Calculated properties

Crystal	Space group	System	Functional	Remark	Result	measured
C2H5N3O3	Cc, no. 9	under 4 GPa pressure	r²SCAN+rVV10	-	calculated direct gap Eg,dir 3.392 eV	-
NaLiCa2Cl6	R3	-	HSE06	-	calculated VBM–CBM gap 7.03 eV	-
TaMoCo5Pt	P4/mmm, no. 123	-	MACE-MPA-0 (machine-learned potential)	-	bulk modulus B 248 GPa	-
AuNCO	Cmcm, no. 63	-	r²SCAN+rVV10	-	electron effective mass m* 0.77 mₑ	-
Ta4Mn3	I4/mmm, no. 139	fixed Ta4Mo3 cell	r²SCAN	-	electronic DOS in a window of about ±0.2 eV centered on the Fermi energy 0.247 states/eV per atom	-
TaGe2	P4/nmm	-	PET-OMat-S (machine-learned potential)	-	θD^el 332.2 K	-
Ti2Co3Cu	R-3m, no. 166	-	AM05	-	net spin moment 0.30 Bohr magnetons per atom	-
La2YIn3S6	C2/m, no. 12	+0.75% equibiaxial strain in (010)	r²SCAN	-	orientationally averaged effective hole mass (harmonic average) 0.371 mₑ; strain energy 0.743 meV atom⁻¹; average in-plane stress (σxx + σyy)/2 (tensile > 0) 0.613 GPa	-
Pb4GeSi7	P3m1, no. 156	fixed Sn4GeSi7 cell	LAK	-	calculated VBM–CBM gap 0.00 eV	-
rock-salt TiC	Fm-3m	-	HSE06	-	electronic DOS in a window of about ±0.2 eV centered on the Fermi energy 0.091 states/eV per atom	-
Sn3SiO8	C222, no. 21	-	SG4	-	calculated direct gap Eg,dir 1.649 eV	-
ZrTiSe2Te2	P3m1, no. 156	under 4.5 GPa pressure	optB88-vdW	-	electronic DOS in a window of about ±0.2 eV centered on the Fermi energy 0.343 states/eV per atom	-
Pd5In	Cmmm, no. 65	-	PBEsol	-	electronic DOS in a window of about ±0.2 eV centered on the Fermi energy 0.916 states/eV per atom	-
AuCu5	P-62m, no. 189	-	RPA@r²SCAN	-	formation enthalpy -0.02 eV/atom	-
Co3Si	Fm-3m, no. 225	fixed Ru3Si cell	PBEsol	-	electronic DOS in a window of about ±0.2 eV centered on the Fermi energy 1.326 states/eV per atom; average Fermi velocity 2.088 10⁵ m/s; spin polarisation of the electronic states near the Fermi level -67.43 %; largest on-site spin moment 1.771 μB	-
Cd3PbS3Se	P4/mmm	-	LAK	-	reflectivity R(λ = 589 nm) 30.59 %; n(589 nm) 3.452; k (589 nm) 0.271; n(193 nm) 1.364; k (193 nm) 1.557	-
Ru2RhNi2Ga5	R-3m, no. 166	+0.5% uniaxial strain parallel to [0001]	PET-OMat-S (machine-learned potential)	-	strain energy 0.191 meV atom⁻¹; axial stress under uniaxial loading (tensile positive) 0.912 GPa	-
Sr2CuAuIn4	Amm2	-	MACE-MPA-0 (machine-learned potential)	-	isotropic shear modulus μ (Hill approximation) 17.98 GPa; Hill Young's modulus EH 46.90 GPa; Poisson's ratio (Hill) 0.304; longitudinal sound velocity vl (polycrystalline) 2.973 km/s; isotropic aggregate VS 1.578 km/s; θD^el 177.9 K	-
SrCd3Ga2	P6/mmm, no. 191	-	PBEsol	-	volume 23.0 Å^3/atom	-
MnCo2B4	Immm	spins up-up-down-down	PBEsol	-	net spin moment 0.00 Bohr magnetons per atom	-
CeNF	R-3m, no. 166	fixed ThNF cell	HSE06	-	θD^el 252.8 K	-
Zn2AsN3	Cmc21	-	PBEsol	-	electron effective mass m* 0.18 mₑ	-
C6H4S4	P21/c, no. 14	under 1.5 GPa pressure	HSE06+D3(BJ)	doubtful	electron effective mass m* 1.15 mₑ	-
Gd2B3C2	Cmmm, no. 65	+1.5% uniaxial strain parallel to [001]	HSE06	-	electronic DOS in a window of about ±0.2 eV centered on the Fermi energy 0.213 states/eV per atom; spin polarisation of the electronic states near the Fermi level 12.80 %; largest on-site spin moment 7.066 μB	-
UO3	P212121	-	r²SCAN	-	volume 13.5 Å^3/atom	UO3 (Pm-3m): volume = 18.06 Å³/atom (diffraction)
K2Na2CuPdS4	Cm	-	r²SCAN	-	formation enthalpy -0.95 eV/atom	-
BaTiO3	Amm2	+3.6% shear strain between [001] and [010]	HISS+SOC	-	calculated direct gap Eg,dir 4.920 eV	unstrained BaTiO3 (P4mm): smallest direct gap = 3.05 eV (298 K, optical absorption)
Cs6TaNbTe8	P-43m	-	r²SCAN	-	calculated direct gap Eg,dir 1.680 eV	-
TaNbO4	Pmn21, no. 31	under 20 GPa pressure	LAK	-	calculated VBM–CBM gap 0.00 eV	-
Cd3SSeTe	Imm2, no. 44	-	MACE-MPA-0 (machine-learned potential)	-	formation enthalpy -0.57 eV/atom	-
NaCaScF6	P3	-	HSE06	-	calculated VBM–CBM gap 8.76 eV	-
Ti4GaSn	P-6m2, no. 187	-	MS-PBEl	-	calculated VBM–CBM gap 0.00 eV	-